Q: What does r2SCANh give for OF2 (Aea2)?
A: The theoretical band gap Eg is 5.19 eV.

Task: estimate the DFT-r2SCAN result for SnTaS2 (P-6m2).
Answer: theoretical band gap Eg 0.00 eV
In experiments on SnTaS2 (P63/mmc), the band gap is 0 eV (a metal, no gap).

Task: estimate the DFT-HSE06 result for tetradymite-type Sb2Te2Se (remark: without spin-orbit coupling).
Answer: theoretical band gap Eg 0.36 eV
In the lab, Sb2Te2Se (R-3m) shows a band gap of 0.34 eV (296 K, optical transmission).

Q: What does DFT-HSE06 give for Cu6MnTaS8 (P-4m2)?
A: The theoretical band gap Eg is 0.95 eV.

Q: What does HSE06+D3 give for InSbTe3 (Pnma)?
A: The theoretical band gap Eg is 0.83 eV.

Task: estimate the DFT-HSE06 result for Cs2NiSe16 (P4212).
Answer: theoretical band gap Eg 1.91 eV

Task: estimate the DFT-HSE06 result for GeSi3C4 (Pmn21).
Answer: theoretical band gap Eg 3.23 eV

Task: estimate the an optimally tuned hybrid with spin-orbit coupling result for Na4GaAlTa2O10 (Pmc21).
Answer: theoretical band gap Eg 5.17 eV

Task: estimate the r2SCAN+rVV10 result for Nd2GeSe (P4/mmm) (remark: 4f levels left out).
Answer: theoretical band gap Eg 0.00 eV

Q: What does DFT-HSE06 give for Al2Si2O7 (C2/m)?
A: The theoretical band gap Eg is 7.35 eV.

Task: estimate the DFT-HSE06 result for KTlIn2TeSe3 (P21).
Answer: theoretical band gap Eg 2.45 eV

Q: What does DFT-HSE06 give for LaYScAlO6 (P21)?
A: The theoretical band gap Eg is 6.28 eV.

Q: What does DFT-HSE06 give for WMoO4 (P21)?
A: The theoretical band gap Eg is 0.00 eV.

Q: What does DD-RSH-CAM give for CaAlSiO3N (Pnma)?
A: The theoretical band gap Eg is 6.14 eV.

Task: estimate the r2SCAN+rVV10 result for GaGe2AsTe6 (R3).
Answer: theoretical band gap Eg 0.62 eV

Task: estimate the DFT-r2SCAN result for GeSi5 (Pbam).
Answer: theoretical band gap Eg 0.90 eV

Q: What does DFT-r2SCAN give for TaNiAl (F-43m)?
A: The theoretical band gap Eg is 0.28 eV.

Task: estimate the r2SCAN+rVV10 result for MgAl8O12(NO3)2 (P-3).
Answer: theoretical band gap Eg 1.98 eV

Task: estimate the DFT-HSE06 result for HgAl2SiAs4 (I-42m).
Answer: theoretical band gap Eg 1.83 eV

Q: What does DFT-HSE06 give for Zn4BiSb7 (P21)?
A: The theoretical band gap Eg is 1.24 eV.

Task: estimate the an optimally tuned hybrid with spin-orbit coupling result for InGa3N4 (P63mc).
Answer: theoretical band gap Eg 2.45 eV
When In0.25Ga0.75N (alloy, wurtzite, P63mc) is measured, the band gap is 2.71 eV (film, spectroscopic ellipsometry).

Q: What does DD-r2SCANH with spin-orbit coupling give for CsIn5(TeO3)4Br8 (P1)?
A: The theoretical band gap Eg is 5.48 eV.

Task: estimate the DFT-HSE06 result for Be2PoTe (R3m).
Answer: theoretical band gap Eg 2.25 eV

Task: estimate the DFT-HSE06 result for LiCuSn2Te2Se (R3m).
Answer: theoretical band gap Eg 0.78 eV